Zr2TiPd2Si3 (Cmc2_1); DFT-r2SCAN; volume: 16.2 Å³ per atom
Rb2SrZn2S4 (C2/m); vdW-DF2; volume: 28.6 Å³ per atom
BaF2 (P4/nmm); r2SCAN+D3(BJ)-ATM+SOC; volume: 17.9 Å³ per atom [experimental value: BaF2 (Fm-3m): volume 19.86 Å³/atom (diffraction)]
Y5HfN6 (C2/m), at p = 10 GPa; DFT-HSE06; volume: 13.2 Å³ per atom